| formula | symmetry | method | remark | result | measured |
|---|---|---|---|---|---|
| TmScCr4Si4 | P4/mmm, No. 123 | r²SCAN | 4f moments left out | highest magnetic moment on any atom 2.72 Bohr magnetons; magnetic polarization J 0.00 T; abs(P(EF)) 0.00 %; ferromagnetic stabilization energy relative to the lowest competing magnetic order -353 meV per magnetic atom | - |
| Co6PdPt | Fm-3m | PBEsol | - | highest magnetic moment on any atom 1.78 Bohr magnetons; magnetic polarization J 1.37 T; abs(P(EF)) 75 %; ferromagnetic stabilization energy relative to the lowest competing magnetic order 122 meV per magnetic atom | - |
| Cu2NOF5 | Cc, No. 9 | r2SCAN+rVV10 | - | highest magnetic moment on any atom 0.77 Bohr magnetons; magnetic polarization J 0.00 T; ferromagnetic stabilization energy relative to the lowest competing magnetic order -7 meV per magnetic atom | - |
| CeMnFeB6 | Pbam | r²SCAN | - | highest magnetic moment on any atom 3.47 Bohr magnetons; magnetic polarization J 0.61 T; abs(P(EF)) 11 %; ferromagnetic stabilization energy relative to the lowest competing magnetic order 22 meV per magnetic atom | - |
| Mn12RuSn3 | Im-3m, No. 229 | r²SCAN | - | highest magnetic moment on any atom 3.67 Bohr magnetons; magnetic polarization J 0.00 T; abs(P(EF)) 0.00 %; ferromagnetic stabilization energy relative to the lowest competing magnetic order -145.6 meV per magnetic atom | - |
| Al3C2 | P-3m1, No. 164 | r²SCAN | - | highest magnetic moment on any atom 0.10 Bohr magnetons; magnetic polarization J 0.00 T; abs(P(EF)) 0.00 %; ferromagnetic stabilization energy relative to the lowest competing magnetic order -20 meV per magnetic atom | - |
| NaMoRe2O6 | P-1, No. 2 | r²SCAN | - | highest magnetic moment on any atom 0.64 Bohr magnetons; magnetic polarization J 0.00 T; abs(P(EF)) 0.00 %; ferromagnetic stabilization energy relative to the lowest competing magnetic order -67 meV per magnetic atom | - |
| Ba4H7 | P6_3/mmc, No. 194 | r²SCAN | the magnetic order is undecided | highest magnetic moment on any atom 0.04 Bohr magnetons; magnetic polarization J 0.06 T; abs(P(EF)) 35 % | - |
| LaTh2Mn3C6 | Amm2 | r²SCAN | - | highest magnetic moment on any atom 2.64 Bohr magnetons; magnetic polarization J 0.55 T; abs(P(EF)) 48 %; ferromagnetic stabilization energy relative to the lowest competing magnetic order 8 meV per magnetic atom | - |
| Co2Ni13 | P-1, No. 2 | r²SCAN | - | highest magnetic moment on any atom 2.00 Bohr magnetons; magnetic polarization J 0.97 T; abs(P(EF)) 72 %; ferromagnetic stabilization energy relative to the lowest competing magnetic order 51 meV per magnetic atom | - |
| FePd3Ge4 | Pm, No. 6 | PBEsol | the magnetic order is undecided | highest magnetic moment on any atom 1.04 Bohr magnetons; magnetic polarization J 0.00 T; abs(P(EF)) 0.00 %; ferromagnetic stabilization energy relative to the lowest competing magnetic order -3 meV per magnetic atom | - |
| MnGaB | Cmmm, No. 65 | r²SCAN | - | highest magnetic moment on any atom 2.45 Bohr magnetons; magnetic polarization J 0.00 T; abs(P(EF)) 0.00 %; ferromagnetic stabilization energy relative to the lowest competing magnetic order -8 meV per magnetic atom | - |
| LiMg8Mn2ScV3O15 | Cm, No. 8 | r2SCAN+U | - | highest magnetic moment on any atom 4.15 Bohr magnetons; magnetic polarization J 0.00 T; ferromagnetic stabilization energy relative to the lowest competing magnetic order -136.2 meV per magnetic atom | - |
| Ni2InAlO5 | P-1, No. 2 | r2SCAN+U | - | highest magnetic moment on any atom 1.71 Bohr magnetons; magnetic polarization J 0.00 T; ferromagnetic stabilization energy relative to the lowest competing magnetic order -37 meV per magnetic atom | - |
| GaCr2TiN2 | P6_3/mmc, No. 194 | r²SCAN | - | highest magnetic moment on any atom 1.99 Bohr magnetons; magnetic polarization J 0.00 T; abs(P(EF)) 0.00 %; ferromagnetic stabilization energy relative to the lowest competing magnetic order -26 meV per magnetic atom | - |
| InCrO3 | Pnma | r2SCAN+U | - | highest magnetic moment on any atom 2.41 Bohr magnetons; magnetic polarization J 0.00 T; ferromagnetic stabilization energy relative to the lowest competing magnetic order -16.6 meV per magnetic atom | ordered moment = 2.5 μB (for Cr, at 1.5 K, by neutron diffraction, on a polycrystal) |
| Fe3TiO6 | P1 | r2SCAN+U | - | highest magnetic moment on any atom 3.91 Bohr magnetons; magnetic polarization J 0.45 T; ferromagnetic stabilization energy relative to the lowest competing magnetic order -126 meV per magnetic atom | - |
| Al2Ti3O5 | P2_1/m, No. 11 | r2SCAN+U | - | highest magnetic moment on any atom 0.83 Bohr magnetons; magnetic polarization J 0.00 T | - |
| Fe11Ti4O20 | C2/c | r2SCAN+U | - | highest magnetic moment on any atom 3.95 Bohr magnetons; magnetic polarization J 1.08 T; ferromagnetic stabilization energy relative to the lowest competing magnetic order -46 meV per magnetic atom | - |
| VAs | P63/mmc | r2SCAN+rVV10 | - | highest magnetic moment on any atom 1.53 Bohr magnetons; magnetic polarization J 0.00 T; abs(P(EF)) 0.00 %; ferromagnetic stabilization energy relative to the lowest competing magnetic order -94 meV per magnetic atom | - |
| FeAl4 | Pmmn, No. 59 | r²SCAN | - | highest magnetic moment on any atom 0.89 Bohr magnetons; magnetic polarization J 0.00 T; abs(P(EF)) 0.00 %; ferromagnetic stabilization energy relative to the lowest competing magnetic order -11.6 meV per magnetic atom | - |
| Ga3CrTe6 | P-31m, No. 162 | HSE06+D3 | - | highest magnetic moment on any atom 3.30 Bohr magnetons; magnetic polarization J 0.00 T; ferromagnetic stabilization energy relative to the lowest competing magnetic order -1 meV per magnetic atom | - |
| Zr3CoZn | Pmc21 | r²SCAN | - | highest magnetic moment on any atom 1.08 Bohr magnetons; magnetic polarization J 0.00 T; abs(P(EF)) 0.00 %; ferromagnetic stabilization energy relative to the lowest competing magnetic order -36 meV per magnetic atom | - |
| W2Mn21B6 | I4mm, No. 107 | r²SCAN | - | highest magnetic moment on any atom 3.57 Bohr magnetons; magnetic polarization J 0.00 T; abs(P(EF)) 0.00 %; ferromagnetic stabilization energy relative to the lowest competing magnetic order -157 meV per magnetic atom | - |